| Compound | Symmetry | Functional | Remark | Formation enthalpy [eV atom⁻¹] | experiment |
|---|---|---|---|---|---|
| Al1 Cd1 In1 Sc1 | Pmmm | revTPSS | doubtful: it includes the strain energy of another functional's geometry | -0.35 | - |
| B2 N1 Rh2 Sr1 | I4/mmm | SevenNet-0 (machine-learned potential) | - | -0.75 | - |
| HfNbAg | P4/nmm | SCAN | - | -0.11 | - |
| Al3 Ga2 N3 P2 | R3m | PET-MAD-S 1.6 (machine-learned potential) | - | -0.67 | - |
| Ba1 In3 Pt1 | I4mm | LDA | - | -0.60 | - |
| B1 Ge2 Ru2 Sr1 | P4/mmm | AM05 | - | -0.43 | - |
| ordered Sr0.5Ca0.5Cu | Fm-3m | optPBE-vdW | - | -0.10 | - |
| Al1 Hf1 Zn4 | P6/mmm | HSE06 | doubtful: it includes the strain energy of another functional's geometry | -0.16 | - |
| Al1 Ir1 Mn1 Ta1 | F-43m | MACE-MPA-0 (machine-learned potential) | - | -0.58 | - |
| C4 Nb2 Ti1 W1 | P3m1 | PET-OMat-S (machine-learned potential) | - | -0.18 | - |
| Bi7 O12 Sb1 | P1 | r2SCAN+D3(BJ) | doubtful: it includes the strain energy of another functional's geometry | -1.32 | - |
| SnPbGe3Si3 | Pm | LDA | - | 0.15 | - |
| In1 Ir2 Y2 | Immm | PBEsol | - | -0.74 | - |
| Mg3Ir2PdIn3 | P-62m | SevenNet-l3i5 (machine-learned potential) | - | -0.36 | - |
| rocksalt zirconium monocarbide | Fm-3m | AM05 | - | -0.95 | formation enthalpy = -207.1 kJ/mol (298 K) |
| Al1 La2 Rh3 | R-3m | HSE06 | doubtful: it includes the strain energy of another functional's geometry | -1.03 | - |